Simulation summary

DFT-LDA predicts that a neutral La interstitial in La6ZrO12 (space group R-3) (38-atom cell) has an average DOS within approximately ±0.4 eV of the Fermi level of 0.705 states/eV per atom.
HSE06+D3(BJ) predicts that the neutral point defect Ar(i) in ZrVI6 (space group P-31m) (24-atom cell, from the pure elements) (remark: not the ground state; doubtful: it includes the strain energy of another functional's geometry) has a formation energy of 1.3 eV.
r2SCAN meta-GGA predicts that the neutral point defect Ag(Mn) in MgAg2MnO4 (space group P2/m) (32-atom cell) has a net magnetic moment of the simulation cell (spin only) of 9.934 μ_B and a max. atomic spin moment m_s of 2.867 μ_B.
TASK gives HfSnS4 (space group P21/m) a calculated smallest direct gap of 2.442 eV.
DFT (PBEsol) predicts that a (10-10)-oriented surface of Hf3PdNi2Al3 (space group P-62m) (12.0 Å film) has a workfunction of 4.0 eV.
r2SCAN meta-GGA predicts that the point defect Ge(Al) in LaZn2Al2 (space group I4/mmm) (1 in 10) has a substitution energy of 0.1 eV.
DFT-LDA gives the neutral point defect V(Ti) (site 2 of 2) in Ti4ZnInO2 (space group P-6m2) (32-atom cell, from the pure elements) (remark: doubtful: it includes the strain energy of another functional's geometry) a formation energy of 1.8 eV.
r2SCAN-L gives the neutral point defect H(i) in W2TiMoS8 (space group Pmm2) (24-atom cell, from the pure elements) (remark: doubtful: it includes the strain energy of another functional's geometry) a formation energy of -0.1 eV.
DFT (PBEsol) gives a (0 1 0)-oriented surface of CrPdAs (space group Pnma) (7.5 Å film) a workfunction of 4.7 eV.
TM gives Ti2MnRh2AuAlGa (space group I212121) (remark: doubtful: it includes the strain energy of another functional's geometry) a ΔE_mix vs. P-4m2 Ti2MnRh2AuGa2 and P-4m2 Ti2MnRh2AuAl2 of -0.396 meV atom⁻¹.
HSE06 hybrid DFT predicts that the point defect Te(P) in chalcopyrite MgGeP2 (1 in 16) (remark: doubtful: it includes the strain energy of another functional's geometry) has a substitution energy of 1.2 eV.
DFT (PBEsol) gives a (10-10)-oriented surface of BaMgAu2 (space group R-3m) (8.1 Å film) a workfunction of 3.2 eV.
r2SCAN meta-GGA gives a (1 1 0)-oriented surface of HgTl (space group Pm-3m) (10.6 Å film) an average nearest-neighbor distance of 3.249 Å, a film thickness (nucleus to nucleus) of 8.220 Å and a smallest interatomic separation of 3.220 Å.
r2SCAN meta-GGA gives a (10-10)-oriented surface of Hf3Co2Au3 (space group P-62m) (18.0 Å film) a surface energy per unit area of 2.4 J m⁻².
HSE06 hybrid DFT predicts that a (0 1 0)-oriented surface of Rb2P2MnS6 (space group P21/c) (18.3 Å film) has a max. atomic spin moment m_s of 4.595 μ_B.
r2SCAN meta-GGA gives the point defect Mn(Cu) (site 1 of 2) in Cu3V2O8 (space group P21/c) (1 in 6) (remark: not the ground state) a lattice parameter a of 6.309 Å, a cell length b of 7.998 Å, a unit-cell parameter c of 6.239 Å, a mean dopant-site bond length (CN = 4) of 1.902 Å and a ΔV_atom/V_atom of -1.365 %.
DFT (PBEsol) predicts that a (10-10)-oriented surface of Y3Ir2NiAl3 (space group P-62m) (12.0 Å film) has a workfunction of 3.1 eV.
DFT (PBEsol) gives CuAl4 (space group R-3m) a V/N of 15 Å³/atom.
DFT (PBEsol) predicts that SrIn6Ga2 (space group P4/mmm) has an average DOS within approximately ±0.4 eV of the Fermi level of 0.430 states/eV per atom.
HSE06 hybrid DFT predicts that the point defect Al(Si) (site 4 of 4) in Ti3Si4C7 (space group R3m) (25% Al) has a calculated energy separation between the highest filled and lowest empty states of 0.000 eV.
r2SCAN meta-GGA gives BaEr2NiO5 (space group Immm) a max. atomic spin moment m_s of 2.956 μ_B. In experiments on it, the ordered moment is 7.9 μB (for Er, 4 K, neutron powder diffraction).
DFT (PBEsol) predicts that the neutral point defect V(Sr) (next to 6 Ba and 6 Sr) in Ba2Sr7 (space group P-31m) (27-atom cell, Sr-rich) (remark: doubtful) has a formation energy of 0.9 eV.
DFT (PBEsol) predicts that the (100) surface of MnFeAl (space group P4/nmm) (11.2 Å film) has a surface energy per unit area of 2.7 J m⁻².
r2SCAN+D3(BJ) gives a sheet of AsSeCl (space group P3m1) (1 layer) a cleavage energy of 0.3 J m⁻².